Simulation summary

AlGaP₂Te₄Se₄ (P1), uniaxial strain ε = +0.5% along [100]
functional: MACE-MPA-0 (machine-learned potential)
mean atomic volume: 31.5 Å³ per atom

RbAlAsH (P6₃mc)
functional: revTPSS
mean atomic volume: 23.4 Å³ per atom

ordered Mg₀.₅Zn₀.₅O (R3̄m)
functional: MACE-MPA-0+D3(BJ) (machine-learned potential)
mean atomic volume: 9.6 Å³ per atom

Rh₃Cu₂ (R3̄m)
functional: r2SCAN+SOC
mean atomic volume: 13.0 Å³ per atom

Mn₃Fe₂Ni (I4/mmm)
functional: PBEsol
mean atomic volume: 11.0 Å³ per atom

Ge₅SSe₃Te (R3m), R3m ordering, 14% unlike pairs
functional: SevenNet-l3i5 (machine-learned potential)
mean atomic volume: 24.5 Å³ per atom

In₅AlN₄P₂ (P3m1)
functional: PBEsol
mean atomic volume: 17.5 Å³ per atom

Fe2CoCuB4 (Imm2), -1.6% uniaxial strain along [100]
functional: MACE-MPA-0 (machine-learned potential)
mean atomic volume: 7.8 Å³ per atom

ZrIr₃Ge₂Si₂ (Pm)
functional: PBEsol
mean atomic volume: 16.3 Å³ per atom

SnWSSe₃ (Pm)
functional: rVV10
mean atomic volume: 24.8 Å³ per atom

Pt8SbP2 (C2/m)
functional: optPBE-vdW
mean atomic volume: 16.8 Å³ per atom

C₃₀H₁₅IN₉ (P1), at a pressure of 3 GPa
functional: r2SCAN+D3(BJ)
remark: doubtful: the cell isn't fully relaxed
mean atomic volume: 10.1 Å³ per atom
measured: C30H15IN9 (P1) at ambient pressure: volume = 12.37 Å³/atom (298 K, diffraction)

beta-molybdenum digermanide
functional: PBEsol
mean atomic volume: 14.8 Å³ per atom
measured: MoGe2 (Pnma): volume = 15.65 Å³/atom (diffraction)

Co₂CuAl₄ (I4/mmm)
functional: r2SCAN+rVV10
mean atomic volume: 13.2 Å³ per atom

V2MoGe2 (P4/mbm)
functional: rMS-RPBEl
mean atomic volume: 14.3 Å³ per atom

α-niobium(IV) oxide
functional: r²SCAN
mean atomic volume: 11.8 Å³ per atom
measured: volume = 11.59 Å³/atom (diffraction)

ordered Rb₀.₅K₀.₅N₃ (I422)
functional: MACE-MPA-0 (machine-learned potential)
mean atomic volume: 18.7 Å³ per atom

MoMnAs (P4₂/mmc)
functional: PET-OMat-S (machine-learned potential)
mean atomic volume: 15.3 Å³ per atom

Ba₂SrY₃Ag₃Sn₃ (Imm2), under biaxial strain of -2% in the (100) plane
functional: r²SCAN
mean atomic volume: 28.9 Å³ per atom

FePt₃Ni₈ (P2/m)
functional: EAM (force field)
mean atomic volume: 11.5 Å³ per atom

WRu₈ (I4/mmm)
functional: PBEsol
mean atomic volume: 13.6 Å³ per atom

Na3Ag3Bi2 (R-3m)
functional: MACE-MPA-0 (machine-learned potential)
mean atomic volume: 27.5 Å³ per atom

Nb2Co2GaBi (I-42d)
functional: vdW-DF2
mean atomic volume: 18.6 Å³ per atom

Ge₃S₂Te₄ (P3m1), under biaxial strain of +0.5% in the (0001) plane
functional: r2SCAN+rVV10
mean atomic volume: 25.5 Å³ per atom